DFT results

According to PET-MAD-S 1.6 (machine-learned potential), TiMoAl6 (space group P4/mmm, #123) has a volume of 15.1 Å³/atom. At the PBEsol+U level, a 2D sheet of ordered W0.5Mo0.5O3 (in-plane strain: +0.75%, biaxial) (remark: doubtful) shows an electron affinity of 7.48 eV. According to PBEsol, ordered Ge0.25Si0.75C (space group Cm, #8) has a formation energy of -0.10 eV/atom. At the PBE level, 2H-BaMnO3 (space group P63/mmc) shows a largest spin moment on one atom of 2.809 μB. In the lab, BaMnO3 (P63/mmc) shows an ordered moment of 1.31 μB (for Mn, 1.7 K, neutron powder diffraction).